DFT results

| Formula | Space group | Case | observed | Method | Remark | Highest Γ-point phonon frequency [cm⁻¹] |
|---|---|---|---|---|---|---|
| ordered Zr0.5Hf0.5N | R-3m | - | - | DFT-PBEsol | without LO-TO splitting | 525 |
| WMoCSi | P3m1 | - | - | DFT-PBEsol | without LO-TO splitting | 616 |
| Ti2CuGa | P4/mmm | - | - | PET-OMAD-S (machine-learned potential) | without LO-TO splitting | 250 |
| TaNbB2 | P4/mmm | - | - | PET-OMAD-S (machine-learned potential) | without LO-TO splitting | 619 |
| hexagonal WC | P-6m2 | P = 7.5 GPa | - | PET-OMat-S (machine-learned potential) | without LO-TO splitting | 631 |
| NiAs-type SnCu | - | P = 2 GPa | - | SevenNet-l3i5 (machine-learned potential) | without LO-TO splitting | 210 |
| B2 TiOs | - | - | - | PET-OMAD-S (machine-learned potential) | without LO-TO splitting | 224 |
| rock-salt SrS | Fm-3m | - | zone-centre TO phonon = 185 cm⁻¹ | DFT-PBEsol | without LO-TO splitting | 185 |
| 3C-AlN | - | - | AlN (F-43m): highest zone-centre phonon = 646 cm⁻¹ (film, infrared spectroscopic ellipsometry) | PET-OMAD-S (machine-learned potential) | without LO-TO splitting | 646 |
| rock salt NaBr | Fm-3m | - | NaBr (Fm-3m): highest zone-centre phonon = 135 cm⁻¹ (film, far-infrared transmission) | DFT-PBEsol | without LO-TO splitting | 137 |
| zinc-blende CdTe | F-43m | at 1.5 GPa | CdTe (F-43m) at ambient pressure: highest zone-centre phonon = 141 cm⁻¹ (Raman scattering) | DFT-PBEsol | without LO-TO splitting | 150 |
| SrAl2Si2 | P-3m1 | - | - | PET-OMAD-S (machine-learned potential) | without LO-TO splitting | 362 |
| cubic AlSb | - | - | highest zone-centre phonon = 319 cm⁻¹ (infrared reststrahlen reflectivity) | DFT-PBEsol | without LO-TO splitting | 311 |
| K2NiF4-type Ba2SnO4 | - | P = 3 GPa | - | DFT-PBEsol | without LO-TO splitting | 641 |
| RuAlN2 | P-4m2 | - | - | MACE-MPA-0 (machine-learned potential) | doubtful: it relaxed to a cell whose proportions differ from the given one's by over 8%; without LO-TO splitting | 439 |
| cubic Mg2Sn | - | (001) biaxial strain, ε = +3% | unstrained Mg2Sn (antifluorite, Fm-3m): highest zone-centre phonon = 221 cm⁻¹ (ceramic, 300 K, Raman spectroscopy) | DFT-PBEsol | without LO-TO splitting | 225 |